- NiSi (Pmmn), uniaxial [010] strain of +1.2%: DFT-LDA volume per atom 11.0 Å^3/atom [measured: unstrained NiSi (Pnma): volume 12.10 Å³/atom (diffraction)]
- LuAg2 (I4/mmm): PET-OMAD-S (machine-learned potential) volume per atom 19.7 Å^3/atom
- NiTi$_2$ (Fm$\bar{3}$m): GGA-PBEsol volume per atom 16.0 Å^3/atom [measured: NiTi2 (Fd-3m): volume 15.11 Å³/atom (diffraction)]
- ordered Sn$_{0.5}$Ge$_{0.5}$C$_3$ (P$\bar{4}$2m): GGA-PBE volume per atom 9.6 Å^3/atom
- RuNiSi4 (R-3m), at 2 GPa: PET-OMat-S (machine-learned potential) volume per atom 14.2 Å^3/atom
- MoSSe (P3m1): DFT-LDA volume per atom 18.1 Å^3/atom
- ordered Sn$_{0.5}$Si$_{1.5}$GeC (P3m1), -1% equibiaxial strain in (0001): PET-MAD-S 1.6 (machine-learned potential) volume per atom 16.6 Å^3/atom
- Ag$_4$Cd$_8$Eu (I4/mmm): PBE+U volume per atom 22.2 Å^3/atom
- CsAuTe (Pmma): GGA-PBEsol volume per atom 38.6 Å^3/atom [measured: volume 39.55 Å³/atom (diffraction)]
- ordered ZnS$_{0.625}$Se$_{0.375}$ (P3m1), +2% equibiaxial strain in (0001): Stillinger-Weber (force field) volume per atom 21.4 Å^3/atom
- MgO$_3$Zn$_2$ (P3m1): GGA-PBEsol volume per atom 11.9 Å^3/atom
- In$_2$Pb (Fd$\bar{3}$m): GGA-PBE volume per atom 29.3 Å^3/atom
- ordered Ta$_{0.5}$Nb$_{0.5}$Ru (P4/mmm), +3% equibiaxial strain in (100): GGA-PBEsol volume per atom 16.2 Å^3/atom
- SnSiO4 (I-4): GGA-PBEsol volume per atom 17.9 Å^3/atom
- hcp Co, at p = 10 GPa: PET-OMat-S (machine-learned potential) volume per atom 9.8 Å^3/atom [measured: Co (P63/mmc) at ambient pressure: volume 11.07 Å³/atom (diffraction)]
- O$_6$Si$_2$Ti (I4/mmm): MACE-MPA-0 (machine-learned potential) volume per atom 8.2 Å^3/atom
- CsP$_2$Re$_2$ (I4/mmm): GGA-PBEsol volume per atom 21.8 Å^3/atom
- Ge$_2$NbSi$_2$Ti$_3$ (Pmmm): GGA-PBEsol volume per atom 15.3 Å^3/atom
- GeHfRh (P$\bar{6}$2m): r2SCAN meta-GGA volume per atom 16.3 Å^3/atom
- 4H-Br$_2$Cd: PBE+D3+SOC volume per atom 29.1 Å^3/atom
- ordered In$_{0.5}$Ga$_{0.5}$N (R3m): GFN1-xTB (tight binding) volume per atom 14.9 Å^3/atom
- HfGe2Si3N8 (Cm), +0.8% uniaxial strain along [001]: GGA-PBEsol volume per atom 9.8 Å^3/atom
- Ag$_4$PbSb$_2$ (R$\bar{3}$m): GGA-PBE volume per atom 23.6 Å^3/atom
- C$_4$CrHfNb$_2$ (R3m): GGA-PBEsol volume per atom 10.6 Å^3/atom
- ordered Sn$_{0.25}$Ge$_{0.75}$ (P6$_3$mc), +1% equibiaxial strain in (0001): r2SCAN meta-GGA volume per atom 26.2 Å^3/atom
- Be$_2$MgO$_5$Zn$_2$ (Cm), +3% equibiaxial strain in (001): CHGNet 0.3.0 (machine-learned potential) volume per atom 10.0 Å^3/atom
- KBiZr2O6 (P4/mmm): MACE-MPA-0 (machine-learned potential) volume per atom 14.6 Å^3/atom
- Ge$_2$O$_6$Ti (C2), +0.75% equibiaxial strain in (001): GGA-PBEsol volume per atom 15.3 Å^3/atom
- Cl$_3$Cs$_2$I$_3$Rh (R3m): SevenNet-l3i5 (machine-learned potential) volume per atom 38.7 Å^3/atom
- C$_2$SiTi (P6$_3$mc), -1.6% equibiaxial strain in (11$\bar{2}$0): GGA-PBE volume per atom 11.6 Å^3/atom
- rock-salt AgCl (Fm$\bar{3}$m), at p = 4 GPa: GGA-PBE volume per atom 20.6 Å^3/atom [measured: AgCl (Fm-3m) at ambient pressure: volume 21.33 Å³/atom (diffraction)]
- FeB-type HfSi, uniaxial [100] strain of +2%: rev-vdW-DF2 volume per atom 17.2 Å^3/atom [measured: unstrained HfSi (Pnma): volume 16.97 Å³/atom (diffraction)]